Simulation summary

Measurements on NaBr (Fm-3m) find an electron affinity of 0.4 eV (experimental parameter quoted from the review by Poole et al.). r²SCAN gives a (001)-oriented rock salt NaBr surface (9.1 Å slab) an E_vac − E_CBM of 1.7 eV.

MACE-MPA-0 (machine-learned potential) gives Ti2HfN3 [P-3m1, no. 164] a frequency of the lowest Γ-point optical mode (negative values denote imaginary frequencies) of 117.5 1/cm.

PBE+D3 gives body-centered cubic Sr a DOS within ~0.4 eV of E_F of 1.334 states/eV per atom and a ρ × λ (directional average) of 31.04 10⁻¹⁶ Ω m².

PBE predicts that a neutral Si-on-Ge antisite in Si4Ge3C [P-43m] (32-atom cell) has a DOS within ~0.4 eV of E_F of 0.093 states/eV per atom.

PBE+D3(BJ) predicts that a 2D sheet of ε-GaSe (layer count 3) has a cleaving energy of 0.3 J/m^2.

WC gives ordered Hf0.5Zr0.5 [P-6m2, no. 187] (remark: doubtful: it includes the strain energy of another functional's geometry) a formation energy per atom of 0.0 eV per atom.

RPBE predicts that a neutral Si vacancy defect (VSi) (next to 6 Co, 1 Ni and 6 Si) in NiCo3Si4 [R3, no. 146] (supercell of 32 atoms) (remark: doubtful: the average over energy may be far from the value at the Fermi level itself, and can even change the other way) has a DOS within ~0.4 eV of E_F of 0.380 states/eV per atom.

As measured, Fe2B (I4/mcm) has a = 5.132 Å (tetragonal). PBEsol gives Fe2B [I4/mcm, no. 140] a lattice constant a of 4.984 Å and a c-axis lattice parameter of 4.156 Å.

PBE+D3(BJ) predicts that WNbTe4 [Cm, no. 8] has a DOS within ~0.4 eV of E_F of 0.472 states/eV per atom.

LDA gives Ti4Nb3Al9 [P4/mmm] a DOS within ~0.4 eV of E_F of 0.656 states/eV per atom.

In the lab, Ge (Fd-3m) shows a vacancy formation energy of 192.9 kJ/mol. PET-OMAD-S (machine-learned potential) gives a neutral monovacancy (VGe) in diamond-cubic Ge [Fd-3m, no. 227] (54-atom supercell, referenced to the pure elements) a formation energy of 1.9 eV.

r²SCAN predicts that neutral interstitial H (H_i) in Ge5C [P3m1, no. 156] (supercell of 24 atoms) has a greatest distance moved by any host atom of 0.752 Å.

PBEsol gives the (0001) surface of Sc3Al [P63/mmc] (5.0 Å film) a DOS within ~0.2 eV of E_F of 1.737 states/eV per atom.

PBEsol predicts that a neutral S-on-Cu antisite in CuGaS2 [P4/mmm] (32-atom cell, from the pure elements) has a formation energy of 1.4 eV.

PBEsol gives a (001)-oriented rock salt InP surface (8.3 Å slab) a DOS within ~0.2 eV of E_F of 0.602 states/eV per atom.

PBEsol predicts that a neutral Si vacancy in TaSiC2 [P63mc] (32-atom cell) has an average nearest-neighbor outward relaxation at the defect site of 0.178 Å and a greatest distance moved by any host atom of 0.184 Å.